Simulation summary

formula & space group & case & functional & average volume per atom [Å^3/atom] & experiment \\
\hline
tetragonal ordered Cd$_{0.5}$Zn$_{0.5}$S & P-4m2 & P222 ordered phase & Stillinger-Weber (force field) & 22.2 & - \\
rhombohedral arsenous iodide (AsI$_3$) & R-3 & under 4 GPa pressure & DFT-LDA & 30.0 & AsI3 (R-3) at ambient pressure: volume 40.19 Å³/atom (diffraction) \\
cubic cobalt rhodium oxide (CoRh$_2$O$_4$) & Fd-3m & - & GGA-PBEsol & 10.7 & - \\
rhombohedral Re$_6$Co$_2$PbO$_{18}$ & R-3m & - & PBE+U & 13.7 & - \\
delta′-dititanium nitride & - & - & GGA-PBEsol & 12.3 & volume 12.58 Å³/atom (diffraction) \\
monoclinic Sn$_2$GeSiO$_8$ & C2/m & - & vdW-DF-C09 & 10.7 & - \\
monoclinic ZrTiSiGe & Pm & under 3 GPa pressure & GGA-PBE & 16.8 & - \\
tetragonal Cs$_3$ZnCl$_5$ & I4/mcm & - & SevenNet-l3i5+D3(BJ) (machine-learned potential) & 34.1 & volume 34.39 Å³/atom (292 K, diffraction) \\
tetragonal Ti$_5$Se$_4$ & I4/m & - & PET-MAD-S 1.6 (machine-learned potential) & 18.2 & - \\
tetragonal LaRhSi$_3$ & I4mm & - & PET-MAD-S 1.6 (machine-learned potential) & 17.8 & - \\
orthorhombic strontium selenogallate (SrGa$_2$Se$_4$) & Cccm & biaxial ε$_∥$ = +1.2%, (010) plane & MACE-MPA-0 (machine-learned potential) & 28.3 & - \\
tetragonal RuSn$_2$ & P4$_2$/mnm & - & GGA-PBEsol & 23.4 & RuSn2 (I4/mcm): volume 19.37 Å³/atom (diffraction) \\
orthorhombic TiGeO$_4$ & Pnc2 & - & SevenNet-0 (machine-learned potential) & 10.0 & - \\
Ta₂NbWRu₄ & P4mm & external pressure of 2 GPa & r2SCAN meta-GGA & 15.5 & - \\
Ba2ZrGeO6 & Fm-3m & - & PET-OMAD-S (machine-learned potential) & 13.1 & - \\
CaSrTi2O6 & Amm2 & -2% biaxial strain in the (001) plane & DFT-LDA & 11.1 & - \\
tetragonal Ba$_2$BiTaO$_6$ & P4/mmm & - & SevenNet-0 (machine-learned potential) & 16.3 & - \\
Hg2Zn2S3Se & P3m1 & - & GGA-PBEsol & 23.1 & - \\
L21 Ni$_2$CuSn & - & - & GGA-PBE & 13.4 & volume 13.05 Å³/atom (diffraction) \\
rhombohedral H$_2$TiWO$_6$ & R3 & - & PET-OMAD-S (machine-learned potential) & 8.3 & - \\
hexagonal PbGe & P6$_3$mc & - & GGA-PBE & 33.6 & - \\
WMoN2 & P3m1 & +2.4% biaxial strain in the (0001) plane & GGA-PBE & 12.2 & - \\
trigonal MgZn$_3$S$_2$Se$_2$ & P3m1 & - & PET-OMat-S (machine-learned potential) & 22.6 & - \\
Co & Fm-3m & - & DFT-LDA & 10.0 & volume 11.13 Å³/atom (291 K, diffraction) \\